Calculated properties

Within PBE, calcium strontium titanium oxide (CaSrTi₂O₆) (#123) (at 3 GPa) (remark: doubtful) is found to have a hole effective mass mh* harmonically averaged over directions of 1.160 mₑ.
Within PBE, the Rb-Bi compound Rb₃Bi (#225) (at 2 GPa) is found to have an electron effective mass m* of 0.08 mₑ.
open-framework Si (Si24) (Cmcm) was studied in LDA, where its calculated bandgap energy equals 0.42 eV. When it is measured, the band gap is 1.29 eV (powder, optical absorption edge).
Within PBEsol, pyrite-type AlHO₂ is found to have a ρ of 3.682 g/cm3, an average nearest-neighbour interatomic distance of 1.379 Å, a lattice constant a of 4.765 Å and an average nearest-neighbor distance at the 6-coordinate Al site of 1.954 Å. Measurements on AlHO2 (diaspore, α, Pnma) find a density of 3400 kg/m³ (298 K).
Within PBE, the Mn-In-Al compound MnInAl (#69) is found to have a D(E) averaged from about 0.2 eV below to about 0.2 eV above EF of 0.578 states/eV per atom, a spin polarization P close to the Fermi level of -17.93 % and a maximum site-projected spin moment of 2.252 μ_B.
lead bismuth tin oxide (PbBi₂SnO₆) (#146) was studied in SevenNet-l3i5 (machine-learned potential), where its enthalpy of formation equals -1.27 eV atom⁻¹.
Within PBE, hafnium cobalt platinum silicide (Hf₂CoPtSi₄) (#6) (+3% biaxial strain in the (001) plane) is found to have a D(E) averaged from about 0.2 eV below to about 0.2 eV above EF of 0.429 states/eV per atom.
Within rigid-ion Morse (force field), ordered Ge₀.₇₅Si₀.₂₅O₂ (#10) (+2.4% biaxial strain in the (010) plane, other dimensions held) is found to have an E_strain of 18.41 meV per atom and a mean in-plane normal stress in the tension-positive convention of 12.36 GPa.
ScAlN2 (P3m1) (at 15 GPa) was studied in PBEsol (remark: without LO-TO splitting), where its highest phonon wavenumber at q = 0 (without LO–TO splitting) equals 736 1/cm.
Within CHGNet 0.3.0 (machine-learned potential), magnesium cobalt oxide (MgCo₂O₃) (#36) (remark: without LO-TO splitting) is found to have a highest phonon wavenumber at q = 0 (without LO–TO splitting) of 379 1/cm.
HgMg3S2Se2 (P3m1) was studied in r2SCAN, where its cell volume per atom equals 25.2 Å^3/atom.
Within HSE06@PBE, barium aluminum hafnium oxide (BaAl₂HfO₆) (#155) (at 6 GPa) is found to have a calculated direct gap Eg,dir of 5.075 eV.
Within r2SCAN, MgAlCH (#123) (-1.5% uniaxial strain along [110]) is found to have a D(E) averaged from about 0.2 eV below to about 0.2 eV above EF of 0.067 states/eV per atom, an E_strain of 1.108 meV per atom and a uniaxial stress (tension positive) of -2.371 GPa.
Within PBEsol, ordered AlP₀.₅As₀.₅ (#31) is found to have a cell volume per atom of 21.7 Å^3/atom.
Within PBEsol, ordered AlP₀.₅Sb₀.₅ (#115) (+2.4% shear strain between [110] and [001]) is found to have a calculated bandgap energy of 0.49 eV.
ordered Mg₀.₂₅Zn₀.₇₅O (#8) (at 2.5 GPa) was studied in CHGNet 0.3.0 (machine-learned potential), where its cell volume per atom equals 12.1 Å^3/atom.